{"compound": "Mg5N2S2", "space_group": "R-3m", "method": "r²SCAN", "volumetric mass density [g/cm^3]": 2.81, "ΔE vs. competing phases [meV/atom]": 109, "atomisation energy per atom [eV atom⁻¹]": 3.82}
{"compound": "TiGeBr6", "space_group": "#148", "method": "HSE06+D3", "volume per atom [Å3/atom]": 26.9}
{"compound": "Cu3VO5Cl", "space_group": "#8", "method": "r²SCAN", "volumetric mass density [g/cm^3]": 4.07, "ΔE vs. competing phases [meV/atom]": 36, "atomisation energy per atom [eV atom⁻¹]": 4.53, "density of states at the Fermi level [per eV per atom]": 0.35}
{"compound": "Hg2InGa3Te8", "space_group": "P-4", "method": "r2SCAN+rVV10", "heat of formation [eV atom⁻¹]": -0.35}
{"compound": "Ba2MnCd2As2O2", "space_group": "#139", "method": "r²SCAN", "volume per atom [Å3/atom]": 21.0}
{"compound": "Bi2B2O3Te3", "space_group": "P321", "method": "r2SCAN+rVV10", "volume per atom [Å3/atom]": 24.0}
{"compound": "Mg5Ni3Sb", "space_group": "#5", "method": "r²SCAN", "volume per atom [Å3/atom]": 16.9}
{"compound": "Mg2AsN3", "space_group": "Cmc21", "method": "a fit to the RPA's screening (on r2SCAN's bands)", "range-separation parameter μ [Å⁻¹]": 1.35}
{"compound": "nickel(IV) oxide", "space_group": "#186", "method": "r2SCAN+rVV10", "volumetric mass density [g/cm^3]": 5.21, "atomisation energy per atom [eV atom⁻¹]": 4.47}
{"compound": "LuWN3", "space_group": "#33", "method": "HSE06", "computed smallest direct gap [eV]": 2.28}
{"compound": "CaEu4Br4F6", "space_group": "I4/mmm", "system": "gap: HSE06, wavelength: 589, thickness: 500", "method": "an independent-particle absorption spectrum (r2SCAN, shifted to HSE06's gap)", "constringence": 26.1}
{"compound": "manganese germanium phosphide", "space_group": "#122", "method": "r2SCAN+rVV10", "heat of formation [eV atom⁻¹]": -0.26}
{"compound": "LiBa4W2N7", "space_group": "#13", "method": "r2SCAN+rVV10", "volume per atom [Å3/atom]": 18.2, "experimental value": "volume = 18.39 Å³/atom (diffraction)"}
{"compound": "Ba2Cd2P2Te", "space_group": "#166", "method": "HSE06", "computed VBM–CBM gap [eV]": 1.37}
{"compound": "Ta2ReB3", "space_group": "#63", "method": "PBE", "bulk modulus B0 [GPa]": 309}
{"compound": "BeThO3", "space_group": "#167", "method": "r²SCAN", "volumetric mass density [g/cm^3]": 7.08, "ΔE vs. competing phases [meV/atom]": 218, "atomisation energy per atom [eV atom⁻¹]": 7.12}
{"compound": "sodium tetrahydroborate", "space_group": "#216", "method": "r²SCAN", "volume per atom [Å3/atom]": 10.2}
{"compound": "Cr2F7", "space_group": "#2", "method": "r²SCAN", "volume per atom [Å3/atom]": 11.4}
{"compound": "Sr2ZnO2Br2", "space_group": "#139", "method": "DD-RSH-CAM with spin-orbit coupling", "computed DD-RSH-CAM Eg(min. direct) − Eg(fundamental) [eV]": 1.42}
{"compound": "Cd2SiS4", "space_group": "P-42m", "method": "r²SCAN", "volume per atom [Å3/atom]": 24.0}
{"compound": "RbCaAs", "space_group": "#129", "method": "r²SCAN", "heat of formation [eV atom⁻¹]": -1.04}
{"compound": "C3H3PN2", "space_group": "#8", "method": "r2SCAN+D4", "volume per atom [Å3/atom]": 13.5}
{"compound": "LiVF3", "space_group": "P6322", "method": "r2SCAN+U", "heat of formation [eV atom⁻¹]": -2.92}
{"compound": "Hf3TiO4", "space_group": "#187", "method": "r²SCAN", "volume per atom [Å3/atom]": 11.4}